First-principles data

crystal; space group; case; experimental value; theory; result
Pt3Ni4 intermetallic; Cm; without spin polarization; -; DFT (PBE); computed E_g 0.0 eV
ordered Ge0.25Si0.75O2; P-4m2; pressurized to 6 GPa; -; DFT (PBE); CBM effective mass 0.59 mₑ
rutile SnO2; P42/mnm; -; -; DFT (r2SCAN); direction-averaged hole mass m_h (harmonic mean) 1.426 mₑ
RbSn2AsBr2; P-6m2; -; -; rev-vdW-DF2; "C44 18.45 GPa; Poisson's ratio (Hill) 0.314; v_L (polycrystal) 3.103 km/s; polycrystalline shear wave velocity 1.614 km/s; elastic Debye temperature θ_D 167.2 K"
ordered W0.875Mo0.125; C2/m; +1.6% [010] uniaxial strain, lateral dimensions fixed; -; GFN1-xTB (tight binding); "elastic strain energy 5.635 meV/atom; applied uniaxial stress (σ > 0 for tension) 6.465 GPa"
ordered In0.5Al0.5N; P-6m2; -; -; DFT (r2SCAN); formation enthalpy -0.5 eV atom⁻¹
ZrTi3O8; Cm; +2% biaxial strain in the (010) plane; -; CHGNet 0.3.0 (machine-learned potential); volume per atom 13 Å^3/atom
Heusler MnRu2Ge; -; -; ordered moment = 3.8 μB (for Mn, neutron diffraction); DFT (PBE); "average DOS within approximately ±0.2 eV of the Fermi level 0.641 states/eV per atom; avg. Fermi velocity v_F 2.911 10⁵ m/s; spin polarisation near the Fermi level 92.83 %; highest spin magnetic moment among all atomic sites 2.978 μB"